[PBE] FeSe, sheet (remark: doubtful): density of states N(E) averaged over approximately EF ± 0.4 eV = 0.727 states/eV per atom
[PBEsol] HfTiSi₄ (space group Amm2, #38), (010) surface, 3.6 Å film (remark: doubtful: it includes the strain energy of another functional's geometry): γ_surf = 2.22 J/m^2
[PBE] Sn₄TeSe₃ (space group Pm3̄m, #221): V/N = 29.1 Å^3/atom
[r2SCAN] TaVO₅ (space group P2₁/m, #11): V/N = 12.9 Å^3/atom [observed: TaVO5 (Pnma): volume 16.19 Å³/atom (diffraction)]